DFT results

Task: estimate the PBEsol result for rhombohedral ordered Ge0.625Si0.375 (space group R3m) (under uniaxial strain of +1.2% in the [11-20] direction).
Answer: cell volume per atom 22 Å³ per atom

Task: estimate the PBEsol result for MgSnO3 (space group C2/m).
Answer: cell volume per atom 12 Å³ per atom

Q: What does HSE06 give for tetragonal CuPt2Mg3 (space group P4/mmm)?
A: The cell volume per atom is 16 Å³ per atom.

Q: What does PBEsol give for rhombohedral Zn5Hg2STe6 (space group R3m)?
A: The cell volume per atom is 28 Å³ per atom.

Q: What does PBEsol give for Ti5V3 (space group P4/mmm)?
A: The cell volume per atom is 15 Å³ per atom.

Task: estimate the r2SCAN+D3(BJ)-ATM result for tetragonal AlInTiY (space group P4mm) (remark: not the ground state).
Answer: cell volume per atom 21 Å³ per atom

Q: What does TM give for tetragonal ordered Ga0.2Al0.8P (space group I-4) ((110) in-plane biaxial strain of -0.5%)?
A: The cell volume per atom is 20 Å³ per atom.

Q: What does HSE06 give for orthorhombic Mo4TaN5 (space group Amm2)?
A: The cell volume per atom is 10 Å³ per atom.

Q: What does PBEsol give for orthorhombic CdPb3Te4 (space group Pmmm)?
A: The cell volume per atom is 32 Å³ per atom.

Q: What does r2SCAN give for trigonal CaSr2O3 (space group P-3m1)?
A: The cell volume per atom is 16 Å³ per atom.

Task: estimate the PET-MAD-S 1.6 (machine-learned potential) result for YAlO3 (space group R-3c) (-1.2% biaxial strain in the (0001) plane).
Answer: cell volume per atom 10 Å³ per atom
As measured, unstrained YAlO3 (P63/mmc) has a volume of 12.34 Å³/atom (diffraction).

Task: estimate the r2SCAN result for Co2MnAl (space group P4/mmm).
Answer: cell volume per atom 11 Å³ per atom

Q: What does PET-OMat-S (machine-learned potential) give for ReFePt (space group P3m1) (remark: not the ground state)?
A: The cell volume per atom is 14 Å³ per atom.

Task: estimate the HSE06 result for cubic VTl3Se4 (space group I-43m).
Answer: cell volume per atom 30 Å³ per atom

Q: What does MACE-MPA-0 (machine-learned potential) give for orthorhombic SnAl2GaLa2 (space group Amm2)?
A: The cell volume per atom is 26 Å³ per atom.

Q: What does GFN1-xTB (tight binding) give for In6P5Sb (space group C222)?
A: The cell volume per atom is 28 Å³ per atom.